First-principles data

- CuCdO2 in P21/m: r²SCAN ΔHf -0.9 eV atom⁻¹
- NdAc3Fe4O12 in P42/mmc: r2SCAN+U (remark: 4f moments left out) maximum on-site magnetic moment 3.90 μB, net magnetization 0.00 T, energy of the lowest non-ferromagnetic order relative to the ferromagnetic state -270.8 meV per magnetic atom
- Na3Ni4O8 in C2/m: r2SCAN+U volumetric mass density 4.66 g cm⁻³, energy above the lowest-energy combination of other phases 0 meV per atom
- CsFeO2 in Ima2: PBE maximum on-site magnetic moment 3.18 μB, net magnetization 0.00 T, energy of the lowest non-ferromagnetic order relative to the ferromagnetic state -681 meV per magnetic atom; vs expt.: CsFeO2 (Pbca): ordered moment 3.9 μB (for Fe, neutron powder diffraction)
- KVO3 in Pbcm: r2SCAN+rVV10 magnetic moment per atom 0.0 μ_B/atom
- Ag3SrTa3O10 in Fmm2: r²SCAN magnetic moment per atom 0.0 μ_B/atom
- LuBiCl6 in Amm2: r2SCAN+rVV10 energy above the lowest-energy combination of other phases 14 meV per atom
- Rb2KMoF6 in Fm-3m: HSE06 theoretical band-gap energy 3.8 eV
- Cs2ThF6 in P-3: HSE06 theoretical direct band gap 8.52 eV, volumetric mass density 4.80 g cm⁻³, energy above the lowest-energy combination of other phases 49 meV per atom
- NaMn2AsTe in I4mm: r²SCAN magnetic moment per atom 0.0 μ_B/atom
- InAsF6 in R-3m: HSE06 ΔHf -2.2 eV atom⁻¹
- PdPtAu in Pmma: r²SCAN centroid of the occupied gold d states -3.98 eV